Ge2Pt2Zn in P-3m1, #164 by r2SCAN → α_sol (flat surface) 40 %, plasmonic FOM (−Re ε/Im ε) at 633 nm 0.00, power reflection coefficient at 633 nm 58 %, daylight transmittance at a film thickness of 10 nm 16 %, reflectivity difference ΔR between polarisations at λ = 633 nm 9 points
CeO4Ti in P4/nbm, #125 by the Bethe-Salpeter equation (on r²SCAN's bands) → Bethe-Salpeter binding energy E_b of the first singlet exciton 0.417 eV, splitting between the lowest singlet and the lowest bright exciton 133 meV, total oscillator strength of the first bright excitonic transition 0.37 per nm³, oscillator strength f of the lowest-energy bright exciton, maximized over light polarization 0.6 per nm³, singlet–triplet energy gap ΔE_ST 6.8 meV
MgO8Ti2Zn3 in Cc, #9 by r2SCAN → decomposition energy ΔE_d (compound minus competing phases) 19 meV per atom
BrOSm in P4/nmm, #129 by r²SCAN+rVV10 → volume per atom 20.5 Å³/atom [observed: volume = 20.50 Å³/atom (diffraction)]
AgAsSe2 in R-3m by HSE06, of the electrons alone, at long wavelengths → birefringence Δn 1.356, refractive index (RI) 4.840
Ca2H4Pd in I4/mmm, #139 by r2SCAN → formation energy from the elements -0.61 eV atom⁻¹
HNaPd in P4/mmm, #123 by PBEsol → total magnetic moment per atom 0.00 Bohr magnetons per atom
plumboselite (O5Pb3Se) by r²SCAN+rVV10 → volume per atom 17.8 Å³/atom [observed: volume = 18.11 Å³/atom (diffraction)]
HgI4 in C2/c, no spin by r²SCAN+rVV10 → calculated bandgap 0.00 eV
C4Cl2Hg2N4Zn3 in Cm, #8 by r²SCAN+rVV10 → volume per atom 25.3 Å³/atom
AcO4P in I4_1/a, #88 by r2SCAN → density 6.73 g/cm^3, decomposition energy ΔE_d (compound minus competing phases) 60 meV per atom, cohesive energy E_c 6.30 eV atom⁻¹
Mg3O4Zn in I4/mmm, #139 by an optimally tuned hybrid with spin-orbit coupling → calculated bandgap 5.76 eV
HLuS in P4/nmm, #129 by r²SCAN+D4 → volume per atom 14.2 Å³/atom
Lu2Ni2Pb in Cmmm, #65 by r²SCAN+rVV10 → transport spin polarisation P_t (negative for minority spin) 0.0 %, rms electron velocity at the Fermi level 5.61 10⁵ m/s, minimum directional plasma frequency 2.87 eV, ρλ 12.8 10⁻¹⁶ Ω m², product of bulk resistivity and mean free path along the most favourable axis 10.1 10⁻¹⁶ Ω m², ρλ along the worst axis 27.2 10⁻¹⁶ Ω m²
In2S3SeTl2 in P-3m1, #164 by HSE06 → calculated smallest direct band-gap energy E_g,dir 1.75 eV [observed: In2S3SeTl2 (layered, TlInS2 structural analog, C2/c): smallest direct gap = 2.42 eV (300 K, optical transmission and reflection)]
LiCuF2 in R-3m by r²SCAN+rVV10 → calculated Kane energy at the minimum direct band gap 0.00 eV